{"formula": "BaYAs", "sg": "I4/mmm", "xc": "PET-OMat-S (machine-learned potential)", "volume [Å³ per atom]": 29.2}
{"formula": "CaCsBrCl2", "sg": "#123", "xc": "DFT-LDA", "volume [Å³ per atom]": 30.9}
{"formula": "Ta2SiC", "sg": "P4/mmm", "xc": "MACE-MPA-0 (machine-learned potential)", "volume [Å³ per atom]": 13.7}
{"formula": "Li2Cs2SiO4", "sg": "#2", "xc": "DFT (PBE)", "volume [Å³ per atom]": 16.6}
{"formula": "Co3Ru3TiTa", "sg": "#99", "xc": "PET-OMat-S (machine-learned potential)", "volume [Å³ per atom]": 13.2}
{"formula": "MoTiW2Se8", "sg": "#25", "xc": "rev-vdW-DF2", "volume [Å³ per atom]": 21.3}
{"formula": "Cr2CN", "sg": "#164", "xc": "DFT (PBE)", "volume [Å³ per atom]": 9.7}
{"formula": "NiHfSi2", "sg": "#31", "xc": "DFT (PBEsol)", "volume [Å³ per atom]": 13.8}
{"formula": "CaZrO3", "sg": "Imma", "xc": "SevenNet-l3i5 (machine-learned potential)", "volume [Å³ per atom]": 13.5, "expt.": "CaZrO3 (Pm-3m): volume = 12.99 Å³/atom (diffraction)"}
{"formula": "cubic AlSb", "xc": "r2SCAN+D3(BJ)", "volume [Å³ per atom]": 29.1, "expt.": "volume = 28.86 Å³/atom (diffraction)"}
{"formula": "Nb2CN", "sg": "#44", "xc": "DFT (PBE)", "volume [Å³ per atom]": 11.2}
{"formula": "In2AuNi3", "sg": "#107", "xc": "DFT (PBEsol)", "volume [Å³ per atom]": 15.5}
{"formula": "NbSn2S4Se2", "sg": "Cm", "xc": "PBE+D3(BJ)", "volume [Å³ per atom]": 22.8}
{"formula": "Zr4CN3", "sg": "#221", "xc": "PW91", "volume [Å³ per atom]": 12.4}
{"formula": "PbSbO2Br", "sg": "I4mm", "xc": "DFT (PBE)", "volume [Å³ per atom]": 20.5}
{"formula": "Si7GeC3Sn3", "sg": "#8", "xc": "DFT (PBE)", "volume [Å³ per atom]": 18.5}